Calculations on monoclinic H2CdO2 (+3% biaxial strain in the (001) plane) with evGW@r2SCAN yield a theoretical band gap of 4.53 eV. Measurements on H2CdO2 (P-3m1) find a band gap of 4.45 eV (nanostructure, 40 nm, optical absorption). Calculations on SrPbO2 (P4mm) with SCAN yield a theoretical band gap of 1.63 eV. With MACE-MPA-0 (machine-learned potential), we obtain for MgNi2Al (P4/mmm) (+1.5% uniaxial strain along [110]) a volume of 13.1 Å³/atom. Calculations on YScIn2N4 (I4/mmm) (at 8 GPa) with PET-OMat-S+D3(BJ) (machine-learned potential) yield a volume of 12.3 Å³/atom. Calculations on InZn2 (I4/mmm) with optB86b-vdW (remark: doubtful: it includes the strain energy of another functional's geometry) yield a formation energy of 0.11 eV/atom. Calculations on Cu2Ga2S3Se (Cm) with r2SCAN+rVV10 yield a hole mass (harmonic mean over directions) of 0.575 m_e. With vdW-DF2, we obtain for Sr4CdHgAs4 (Cm) (+1% biaxial strain in the (001) plane) (remark: doubtful: the gap is so narrow that the bands may be crossed or inverted) a theoretical band gap of 0.07 eV. Calculations on Pb4SnTe5 (R-3m) (-1% biaxial strain in the (0001) plane) with MACE-MPA-0 (machine-learned potential) yield an energy relative to the unstrained cell of 1.150 meV/atom and a mean in-plane stress, positive in tension of -0.531 GPa. With r2SCAN, we obtain for YPd2Al3 (P6/mmm) (remark: without LO-TO splitting) a highest zone-center phonon of 457 cm-1. With r2SCAN, we obtain for Ga5PAs2Sb2 (Imm2) a formation energy of -0.34 eV/atom. With PBEsol, we obtain for AgMg2GaTe4 (I-42m) an elastic constant C13 of 35.49 GPa, an elastic constant C33 of 52.79 GPa, an elastic constant C44 of 17.82 GPa, a Poisson's ratio (Hill average) of 0.351, a longitudinal speed of sound in a polycrystal of 3.517 km/s and a transverse speed of sound in a polycrystal of 1.685 km/s. With r2SCAN, we obtain for zinc molybdate (P2/c) (-1.5% uniaxial strain along [001]) a volume of 10.9 Å³/atom. In the lab, unstrained ZnMoO4 (P-1) shows a volume of 14.27 Å³/atom (diffraction).